Computed values

- orthorhombic Ta3AlC [Cmcm]: PBEsol bulk modulus K 217 GPa
- orthorhombic Ba2CuSn3 [Fmmm]: r2SCAN+rVV10 shear elastic modulus 30 GPa, Young's modulus 73 GPa
- tetragonal KCdAs [P4/nmm]: evGW0 calculated band gap 1.0 eV
- MnIr6Ga5 [Immm]: r2SCAN formation enthalpy -0.5 eV per atom
- SmThN2 [R-3m], gap: HSE06: Meep, on PBEsol reticle-induced offset in best focus between two pitches 6.7 nm, contrast for dense lines and spaces on the mask 98.8 %
- hexagonal Mn3Sn2Ge [P6/mmm]: r2SCAN density 7.29 g/cm³, energy above the convex hull of competing phases 91 meV/atom, E_coh 3.37 eV per atom, Fermi-level density of states 0.38 per eV per atom
- cubic BAs [F-43m], temperature: 300: Boltzmann equation in the hybrid HSE06 direction-averaged lattice thermal conductivity κ_lat at 300 K from the HSE06 phonon BTE 1572.22 W/(m K), lowest principal lattice thermal conductivity (LTC) at 300 K from an HSE06 phonon BTE calculation 1572.22 W/(m K), highest-to-lowest directional ratio of lattice thermal conductivity κ_l at 300 K obtained by solving the BTE with HSE06 1.00, mode-averaged relative phonon linewidth ⟨Γ/ω⟩ (HSE06 + BTE, 300 K) 0.02 %, fractional contribution of the wave-like channel to κ_ph at T = 300 K (BTE, HSE06 force constants) 0.04 %; vs experiment: thermal conductivity 1160 W/(m K) (295 K, time-domain thermoreflectance)
- BeO [P42/mnm], (100) surface: r2SCAN γ_surf 1.0 J m-2
- ternary skutterudite Ge3Ir2S3 [R-3]: r2SCAN+rVV10 (remark: without LO-TO splitting) highest phonon wavenumber at q = 0 (without LO–TO splitting) 389 1/cm
- cubic Dy2CoGa6 [Fm-3m]: r2SCAN formation enthalpy -0.6 eV per atom
- rhombohedral Pr4N3(0001) [R-3m]: r2SCAN work function Φ 3.5 eV
- orthorhombic HfS2 (hafnium disulfide) [Pnma]: r2SCAN formation enthalpy -1.6 eV per atom
- rhombohedral Tm3MgIr4(0001) [R-3m]: r2SCAN γ_surf 2.0 J m-2
- stannite silver zinc tin sulfide: HSE06 maximum phonon frequency ω_max at Γ (HSE06, no NAC) 345 1/cm, band strength A of the most intense infrared absorption with the HSE06 hybrid functional 593 km/mol per formula unit, total IR intensity per unit volume (HSE06) 10.23 km/mol per Å³, HSE06 IR intensity ratio I_max/ΣI 31 %, ν (strongest IR line, HSE06) 330 1/cm
- tetragonal Mg5OS4 [I-4m2]: r2SCAN formation enthalpy -1.8 eV per atom
- δ-FeAl3Si2 [Pbcn]: PBEsol electrical resistivity of a square nanowire 8 nm wide at 300 K 41.8 μΩ·cm
- tetragonal Hf4NiP [I422], start: r²SCAN: G0W0 from r2SCAN G0W0 electron lifetime at 2 eV 5.0 fs, inelastic mean free path (IMFP) of 2 eV electrons from G₀W₀ 1.7 nm, τ_h at 2 eV (G₀W₀) 3.5 fs, hole λ_inel (2 eV, G₀W₀) 0.5 nm, inelastic mean free path (IMFP) of 5 eV electrons from G₀W₀ 0.5 nm
- o-zirconium(IV) nitride: r2SCAN calculated band gap 0.2 eV; vs experiment: band gap 1.8 eV (optical absorption)
- tetragonal Ti4NiBi2 [I4/mcm]: r2SCAN+rVV10 avg. imaginary dielectric constant from band-to-band transitions (800–2500 nm) 38.5, ⟨σ_abs⟩/V over the 700–1350 nm band for a small sphere in H₂O 4.2 μm² per μm³, ⟨σ_abs⟩/V over the 400–700 nm band for a small sphere in H₂O 12.6 μm² per μm³
- La3Ni2Ga3 [Cmcm]: r2SCAN width of the photon-energy interval showing hyperbolic behaviour 0.00 eV, C* 2, lightness L* 80, CIE a* -1, CIE b* 2, minimum ħω_p over polarizations 2.47 eV
- monoclinic Na4Cu3GaO8 [P2/m]: r2SCAN+U average volume per atom 11 A^3/atom
- cubic Ti4CN3 [Pm-3m], spin-orbit: if heavy: r2SCAN ρ_ph(300 K) along the best-conducting direction (r2SCAN, SOC-corrected where applicable) 17.27 μΩ·cm, resistivity anisotropy ρ_max/ρ_min (r2SCAN, with any spin-orbit correction) 1.00, ρ_ph(77 K) from Ziman's formula (r2SCAN, with any SOC correction) 1.17 μΩ·cm, temperature coefficient of the phonon-limited resistivity at 300 K (r2SCAN, with any spin-orbit correction) 0.452 % per K, electron transport relaxation time τ_tr at 300 K (Drude model, r2SCAN, incl. any SOC correction) 6.6 fs, bare plasma frequency from the r2SCAN functional, after any correction for spin-orbit effects 6.54 eV
- orthorhombic YNi5B2 [Immm]: r2SCAN bulk modulus K 196 GPa
- orthorhombic dicalcium silicide, gap: HSE06, wavelength: 589, thickness: 500: r2SCAN calculated E_P at the smallest direct gap 0.00 eV